Fe4CoNi15 (P4/mmm) by r2SCAN+rVV10 => density of states within about 0.4 eV of the Fermi energy 0.711 states/eV per atom, near-EF spin polarization -62.52 %, largest atomic spin magnetic moment 3.185 Bohr magnetons
iridium rhodium phosphide (Ir3RhP8) (P1) by GW (G0W0 from r2SCAN) => calculated energy band gap 1.22 eV
TiAu2Al, (110) film, about 9 Å thick, with Ga for the outermost Al by PBEsol => density of states within about 0.2 eV of the Fermi energy 0.674 states/eV per atom, near-EF spin polarization 19.65 %, largest atomic spin magnetic moment 0.749 Bohr magnetons
Rh-Sn compound Rh3Sn (Pm-3m), Sb dopant on a Sn site (Sb_Sn), 1 out of 8 by AM05 (remark: doubtful: it includes the strain energy of another functional's geometry) => ΔE_sub -0.08 eV
MoCo2Ni (I-4m2), (100) surface, 3.5 Å film by r2SCAN => average nearest-neighbor distance ⟨dNN⟩ 2.449 Å, slab thickness between the outermost nuclei 1.788 Å, minimum interatomic distance 2.441 Å
Hf-V compound HfV3 (Fm-3m) by PBEsol+SOC => calculated energy band gap 0.00 eV
GeSe (R-3m), isolated sheet, number of layers: 2 by rVV10 => calculated energy band gap 0.58 eV; vs experimental value: GeSe (Pnma): band gap = 1.26 eV (nanostructure, 4 layers, diffuse reflectance)
yttrium cobalt bromide (Y6CoBr10) (P-1), (010) surface, 8.0 Å slab by r2SCAN => valence band maximum below the vacuum level 4.08 eV